Simulation summary

| compound | symmetry | system | experimental value | theory | remark | result |
|---|---|---|---|---|---|---|
| La3BiS6 | R-3 | - | - | r2SCAN | - | bulk modulus B 60 GPa |
| BaHf4N6 | Cmcm | - | - | r2SCAN | - | net spin moment 0.00 μ_B/atom |
| V2SiO5 | P-1 | element: O | - | r2SCAN | - | surface oxygen vacancy formation energy 4.99 eV |
| Bi4As2S3 | P-3m1 | (0001)-oriented surface | - | r2SCAN+rVV10 | - | surface formation energy 0.15 J/m^2 |
| Ba24Si7O36(AsO4) | I-4m2 | - | - | r2SCAN0 | - | formation enthalpy -3.08 eV atom⁻¹ |
| Mn2GaB2 | Cmmm | - | - | r2SCAN | - | theoretical bandgap energy 0.00 eV |
| Ti5Ga4 | P63/mcm | (11-22) surface | - | r2SCAN | - | work function φ 4.24 eV |
| SrLaMnTaO6 | P21 | - | - | HSE06 | - | theoretical minimum direct band gap 4.01 eV |
| LiPdSi | P63/mmc | - | - | r2SCAN | - | net spin moment 0.00 μ_B/atom |
| Ag2CuTaTe4 | P-42m | - | - | HSE06 | - | theoretical bandgap energy 1.83 eV |
| ordered Mg0.25Cd0.75Te | P-43m | aluminum interstitial (Al(i)) | - | r2SCAN+rVV10, against HSE06's band edges | - | deepest defect level measured from the nearest band edge 0.89 eV |
| Ti2Ru3Sn2 | R3m | neutral Sn vacancy, Sn-rich | - | r2SCAN | - | formation energy 2.35 eV |
| InGa7O12 | P-1 | - | - | r2SCAN | - | optical dielectric constant calculated with r2SCAN 3.81 |
| Ca12PbTi11(BO3)24 | P-1 | - | - | r2SCAN | - | formation enthalpy -2.99 eV atom⁻¹ |
| Sr2Ni9Ga | Cmmm | (101)-oriented surface | - | r2SCAN | - | surface formation energy 1.49 J/m^2 |
| Cs6CaTe4 | P63mc | - | - | r2SCAN+rVV10 | - | flatness of the Wulff polyhedron 1; weighted surface energy of the Wulff shape 0.25 J/m^2; 5 nm particle formation energy -1.280 eV atom⁻¹ |
| In2SnTe | I-42d | start: r²SCAN | - | G0W0@r2SCAN | - | smallest direct quasiparticle gap from G0W0 on top of r2SCAN 0.23 eV; direct QP gap minus fundamental QP gap (G_0W_0 from r2SCAN) 0.00 eV |
| K2TiS3 | C2/c | - | - | r2SCAN | - | volume 26.5 Å^3/atom |
| CdSnBiSb | R3m | - | - | RPBE | on (0001) | double-layer capacitance (RPBE) 14.1 μF/cm²; potential of zero charge (RPBE) -0.73 V |
| ordered BeGeAs0.5P1.5 | C2 | - | - | the study of doping limits (r2SCAN+rVV10, against HSE06's band edges) | - | n-type dopability limit below the conduction-band minimum (CBM) 0.07 eV; p-type pinning energy relative to the VBM -0.26 eV |
| LiSiB | F-43m | (331)-oriented surface | - | r2SCAN+rVV10 | may be polar | surface formation energy 1.98 J/m^2 |
| scandium sesquiselenide (Sc2Se3) | Fddd | lithium-for-scandium substitution (Li(Sc)) | - | the study of a defect (r2SCAN, against HSE06's band edges) | - | defect formation energy E_f (EF at midgap, most favorable chemical potentials) 0.57 eV; defect formation energy E_f (most stable site, EF at mid-gap, growth conditions favoring the defect) 0.57 eV |
| C54 TiSi2 | Fddd | (111) surface | - | the study of adsorption in HSE06+D4 (starting from r2SCAN's structures) | - | O adsorption energy (HSE06+D4) -0.83 eV |
| CdBe2Se3 | Fdd2 | silver-for-cadmium substitution (Ag(Cd)) | - | r2SCAN, against HSE06's band edges | - | acceptor ionisation energy (EA − EV) 0.87 eV; deepest defect level measured from the nearest band edge 0.87 eV |
| La3BiO6 | P21/m | - | - | r2SCAN | - | bulk modulus B 113 GPa |
| B3 magnesium monoxide | - | - | MgO (Fm-3m): bulk modulus = 164 GPa | r2SCAN | - | bulk modulus B 126 GPa |
| Ra3In4O9 | R-3m | - | - | r2SCAN | - | net spin moment 0.00 μ_B/atom |
| hcp Mg | P63/mmc | (0001) surface | work function = 3.84 eV (hcp, (0001) face) | r2SCAN+rVV10 | - | work function φ 3.88 eV |
| Zn2GeO4 | R-3 | - | - | r2SCAN | - | formation enthalpy -1.75 eV atom⁻¹ |
| Na2Ti3O7 | P21/m | - | - | r2SCAN+rVV10 | - | bulk modulus B 108 GPa |
| Ba2AgO2Br2 | I4/mmm | - | - | r2SCAN+rVV10 | - | rigidity modulus 30 GPa; tensile modulus 76 GPa |
| Fe3Sn7 | Im-3m | - | - | r2SCAN | - | density ρ 7.90 g/cm^3; ΔE vs. competing phases 228 meV atom⁻¹; E_coh 3.45 eV atom⁻¹; D(EF) 0.62 per eV per atom |